{"compound": "tetragonal LiKS", "space_group": "P4/nmm, #129", "method": "r2SCAN+rVV10", "theoretical energy gap [eV]": 3.75}
{"compound": "tetragonal NbCuRaS4", "space_group": "I-4, #82", "method": "r2SCAN", "theoretical energy gap [eV]": 1.92}
{"compound": "monoclinic Sc4Si", "space_group": "C2/c, #15", "method": "r2SCAN", "theoretical energy gap [eV]": 0.00}
{"compound": "Ba6Hf3TaMoTcO18", "space_group": "P4mm", "method": "r2SCAN", "theoretical energy gap [eV]": 0.25}
{"compound": "orthorhombic Zn2SrO3", "space_group": "Immm, #71", "method": "HSE06", "theoretical energy gap [eV]": 2.97}
{"compound": "orthorhombic IrGa2O6", "space_group": "P21212, #18", "method": "HSE06", "theoretical energy gap [eV]": 1.28}
{"compound": "triclinic Na2Se2O7", "space_group": "P-1, #2", "method": "GW (G0W0 from r2SCAN)", "theoretical energy gap [eV]": 7.00}
{"compound": "triclinic TiNi3O5", "space_group": "P1, #1", "method": "r2SCAN+U", "theoretical energy gap [eV]": 1.67}
{"compound": "orthorhombic CNCl", "space_group": "Pmmn, #59", "method": "HSE06+D3", "theoretical energy gap [eV]": 7.39}
{"compound": "cubic YB6", "space_group": "Pm-3m, #221", "method": "r2SCAN", "theoretical energy gap [eV]": 0.00}
{"compound": "Ta2VFe4Al", "space_group": "P4/mmm", "method": "r2SCAN", "theoretical energy gap [eV]": 0.00}
{"compound": "monoclinic Bi4Te5", "space_group": "C2/m, #12", "method": "HSE06+D3", "theoretical energy gap [eV]": 0.00}
{"compound": "orthorhombic PdS2", "experiment": "band gap 0.7 eV", "method": "HSE06", "theoretical energy gap [eV]": 0.81}
{"compound": "trigonal RuTiYO6", "space_group": "P-31c, #163", "method": "HSE06", "theoretical energy gap [eV]": 2.60}
{"compound": "rhombohedral FeYbO3", "space_group": "R3c, #161", "experiment": "FeYbO3 (orthorhombic, Pnma): optical gap 2.1 eV", "method": "r2SCAN", "theoretical energy gap [eV]": 0.35}
{"compound": "monoclinic In4CaNa15O9F11", "space_group": "Pm, #6", "method": "HSE06", "theoretical energy gap [eV]": 1.74}